monoclinic antimony sulfobromide [C2/m, no. 12] / WC / theoretical smallest direct gap 1.551 eV; vs measured: SbSBr (Pnma): band gap 2.22 eV
monoclinic CaH₄O₂Br₂ [C2/m, no. 12] / PBEsol / theoretical smallest direct gap 4.928 eV